DFT results

AuLi2 (Immm)
functional: DFT (PBEsol)
remark: doubtful
volume: 14.8 Å³ per atom

Re5Si (Cmmm)
functional: MS-B86bl
volume: 14.3 Å³ per atom

Ta7Ni (I4/mmm), under an applied pressure of 4.5 GPa
functional: r2SCAN meta-GGA
volume: 16.8 Å³ per atom

TiMn (P4/nmm)
functional: DFT (PBEsol)
volume: 13.3 Å³ per atom

Ti2Ir2In (P4/mbm)
functional: DFT (PBEsol)
volume: 16.2 Å³ per atom

C3H6N6O5 (P2_1/c), under an applied pressure of 1.5 GPa
functional: r²SCAN+D3(BJ)
volume: 8.9 Å³ per atom
measured: C3H6N6O5 (P21/c) at ambient pressure: volume 9.64 Å³/atom (173 K, diffraction)

NiPt2AgAl4 (Pmmm)
functional: r2SCAN meta-GGA
volume: 14.1 Å³ per atom

CaTaNbIr3 (I4/mmm)
functional: DFT (PBEsol)
volume: 16.8 Å³ per atom

WS2 (P-6m2), under an applied pressure of 1.5 GPa
functional: rVV10
volume: 19.5 Å³ per atom
measured: WS2 (R3m) at ambient pressure: volume 17.74 Å³/atom (diffraction)

Ir2AuCu21 (P2/m)
functional: HSE12
volume: 12.5 Å³ per atom

TaW2Al (Fm-3m)
functional: r2SCAN meta-GGA
volume: 16.1 Å³ per atom

YHf2Co3 (P4/mmm)
functional: DFT (PBEsol)
volume: 16.0 Å³ per atom

AgAlGeSe4 (I-4)
functional: DFT-LDA
volume: 23.9 Å³ per atom

Ba2Cu2Cd2Te5 (P-1)
functional: SevenNet-l3i5 (machine-learned potential)
volume: 32.4 Å³ per atom

C4H4Cl2HgN2O (P2_1/c), under an applied pressure of 6 GPa
functional: rVV10
volume: 10.9 Å³ per atom
measured: C4H4Cl2HgN2O (P21/c) at ambient pressure: volume 13.60 Å³/atom (295 K, diffraction)

La2Y2In2O (I4/mmm)
functional: optB86b-vdW
volume: 26.8 Å³ per atom

AgCu2GaTe4 (I-42m)
functional: MACE-MPA-0 (machine-learned potential)
volume: 28.7 Å³ per atom

Fe2Cr3S8 (R3m)
functional: DFT (PBEsol)
remark: doubtful
volume: 15.8 Å³ per atom

WPtS4 (P-3m1)
functional: rev-vdW-DF2
volume: 18.5 Å³ per atom

W4Se5S3 (Cm)
functional: PET-MAD-S 1.6+D3(BJ) (machine-learned potential)
volume: 19.8 Å³ per atom

C3HBrTe3 (P2_1/c), under an applied pressure of 4 GPa
functional: rVV10
volume: 20.3 Å³ per atom

HfRh5 (Cmmm), under an applied pressure of 8 GPa
functional: r2SCAN meta-GGA
volume: 14.2 Å³ per atom

double perovskite Sr2CrTaO6, alternating spin-up and spin-down (001) planes
functional: r2SCAN meta-GGA
volume: 12.3 Å³ per atom

Sc2O (I4_1/amd)
functional: MACE-MPA-0 (machine-learned potential)
volume: 15.8 Å³ per atom